Within GGA-PBEsol, rhombohedral MnPtS2 (R-3m, rhombohedral) (nonmagnetic calculation) is found to have a density of states N(E) averaged over approximately EF ± 0.4 eV of 1.197 states/eV per atom and an energy referenced to the solution from a ferromagnetic initial guess of 358.4 meV per Mn atom. orthorhombic BaMg6Cu2Au2 (Amm2, orthorhombic) was studied in r2SCAN meta-GGA, where its density of states N(E) averaged over approximately EF ± 0.4 eV equals 0.505 states/eV per atom. tetragonal Zr4MoGa (P4/mcc, tetragonal) was studied in DFT-LDA, where its density of states N(E) averaged over approximately EF ± 0.4 eV equals 1.087 states/eV per atom. Within MN12-SX, Cu2Al9 (P21/c) is found to have a density of states N(E) averaged over approximately EF ± 0.4 eV of 0.289 states/eV per atom. Within rev-vdW-DF2, orthorhombic TiRuAl (Amm2, orthorhombic) (under uniaxial strain of -3% in the [001] direction) is found to have a density of states N(E) averaged over approximately EF ± 0.4 eV of 1.042 states/eV per atom, an energy difference ΔE with respect to the unstrained lattice of 8.671 meV per atom and a uniaxial stress (tension positive) of -5.887 GPa. Within r2SCAN meta-GGA, tetragonal FeTl3 (P4_2/mnm, tetragonal) is found to have a density of states N(E) averaged over approximately EF ± 0.4 eV of 0.534 states/eV per atom, a spin polarization around the Fermi energy of -15.93 % and a largest atomic spin magnetic moment of 2.889 μB. Within GGA-PBEsol, monoclinic FeCo6Pt7 (C2/m, monoclinic) (+2% (001) biaxial strain) is found to have a density of states N(E) averaged over approximately EF ± 0.4 eV of 1.130 states/eV per atom, a spin polarization around the Fermi energy of -55.46 %, a largest atomic spin magnetic moment of 2.955 μB, an energy difference ΔE with respect to the unstrained lattice of 11.74 meV per atom and an average of the two in-plane principal stresses (tension taken as positive) of 7.064 GPa. Within WC, Nb12AlSi5C6 (P-62m) is found to have a density of states N(E) averaged over approximately EF ± 0.4 eV of 0.395 states/eV per atom. Within r2SCAN meta-GGA, rhombohedral TiW2Mo3Co7 (R3m, rhombohedral) is found to have a density of states N(E) averaged over approximately EF ± 0.4 eV of 1.073 states/eV per atom, a spin polarization around the Fermi energy of -21.39 % and a largest atomic spin magnetic moment of 1.772 μB. orthorhombic TiHf2VO8 (C222, orthorhombic) was studied in GGA-PBEsol, where its density of states N(E) averaged over approximately EF ± 0.4 eV equals 0.289 states/eV per atom, its spin polarization around the Fermi energy equals 90.43 % and its largest atomic spin magnetic moment equals 0.808 μB. orthorhombic Hf3Zr2TiPd6 (Cmm2, orthorhombic) was studied in r2SCAN+D3(BJ), where its density of states N(E) averaged over approximately EF ± 0.4 eV equals 0.862 states/eV per atom. trigonal Ta2CrGe3C6 (P3m1, trigonal) (at the lattice parameters of Ta2TiGe3C6) was studied in DFT-LDA, where its density of states N(E) averaged over approximately EF ± 0.4 eV equals 0.392 states/eV per atom, its spin polarization around the Fermi energy equals 19.27 % and its largest atomic spin magnetic moment equals 1.817 μB. Within WC, rhombohedral Mg2ScWO6 (R3, rhombohedral) (R3 configuration, 25% heteroatomic pairs) is found to have a density of states N(E) averaged over approximately EF ± 0.4 eV of 0.607 states/eV per atom. NbMo3SSe7 (P3m1) (+1.6% biaxial strain in the (0001) plane, other dimensions held) was studied in HSE06 hybrid DFT, where its density of states N(E) averaged over approximately EF ± 0.4 eV equals 0.180 states/eV per atom. Within GGA-PBEsol, hexagonal MnSe (P6_3/mmc, hexagonal) (+−+− spin arrangement) is found to have a density of states N(E) averaged over approximately EF ± 0.4 eV of 0.401 states/eV per atom, a largest atomic spin magnetic moment of 3.715 μB and an energy difference ΔE with respect to the FM-initialised solution of -164.5 meV per Mn atom. Pb7SiC4 (P3m1) (at 8 GPa) was studied in MS-PBEl, where its density of states N(E) averaged over approximately EF ± 0.4 eV equals 0.313 states/eV per atom. TiWS3Se (P3m1) was studied in LAK, where its density of states N(E) averaged over approximately EF ± 0.4 eV equals 0.257 states/eV per atom. Within AM05, tetragonal Re3FeCo4 (I4/mmm, tetragonal) is found to have a density of states N(E) averaged over approximately EF ± 0.4 eV of 1.076 states/eV per atom and a largest atomic spin magnetic moment of 1.891 μB. trigonal Ba3RuSb2O6 (P-3m1, trigonal) was studied in PBEsol+SOC, where its density of states N(E) averaged over approximately EF ± 0.4 eV equals 0.374 states/eV per atom. Within r2SCAN meta-GGA, tetragonal Zr2Nb2Ta4SiGe3 (I4mm, tetragonal) (under uniaxial strain of -0.8% in the [001] direction) is found to have a density of states N(E) averaged over approximately EF ± 0.4 eV of 0.413 states/eV per atom, an energy difference ΔE with respect to the unstrained lattice of 1.133 meV per atom and a uniaxial stress (tension positive) of -2.581 GPa. tetragonal ZrPt2Ga (P4_2/mmc, tetragonal) was studied in r2SCAN meta-GGA, where its density of states N(E) averaged over approximately EF ± 0.4 eV equals 0.513 states/eV per atom. tetragonal UNi2Ge2 (I4/mmm, tetragonal) (+3% (100) biaxial strain) was studied in SCAN+rVV10, where its density of states N(E) averaged over approximately EF ± 0.4 eV equals 1.644 states/eV per atom and its largest atomic spin magnetic moment equals 2.252 μB. Within SOGGA, Sr2CuMnO3Se (P4/nmm) is found to have a density of states N(E) averaged over approximately EF ± 0.4 eV of 0.183 states/eV per atom, a spin polarization around the Fermi energy of 81.94 % and a largest atomic spin magnetic moment of 3.476 μB. As measured, Sr2CuMnO3Se (P4/nmm) has an ordered moment of 3.76 μB (for Mn, neutron powder diffraction). monoclinic Sr2Mg2ZnGa3Si4 (Cm, monoclinic) was studied in HSE06 hybrid DFT, where its density of states N(E) averaged over approximately EF ± 0.4 eV equals 0.186 states/eV per atom.